Simulation summary

Task: estimate the WC result for hexagonal ScNbSb$_{2}$Cl$_{2}$ (P-6m2) (on the lattice of ScNbAs2Cl2).
Answer: density of states within about 0.2 eV of the Fermi energy 0.658 states/eV per atom

Task: estimate the PBEsol+U result for hexagonal ErTa (P-6m2).
Answer: density of states within about 0.2 eV of the Fermi energy 1.039 states/eV per atom, Fermi velocity averaged over the Fermi surface 3.125 10⁵ m/s, spin polarisation near the Fermi level -6.33 % and largest atomic spin magnetic moment 2.992 μB

Task: estimate the DFT (PBE) result for orthorhombic SrCaHfMnO$_{6}$ (Pmmm) (remark: doubtful).
Answer: density of states within about 0.2 eV of the Fermi energy 0.047 states/eV per atom and spin polarisation near the Fermi level 99.01 %

Task: estimate the DFT (r2SCAN) result for tetragonal SrFeO$_{2}$ (P4/mmm) (+2.4% biaxial strain in the (001) plane).
Answer: density of states within about 0.2 eV of the Fermi energy 0.268 states/eV per atom, Fermi velocity averaged over the Fermi surface 3.495 10⁵ m/s, spin polarisation near the Fermi level -61.04 % and largest atomic spin magnetic moment 3.363 μB
As measured, SrFeO2 (P4/mmm) has an ordered moment of 3.6 μB (for Fe, at 10 K, by neutron diffraction, on a powder).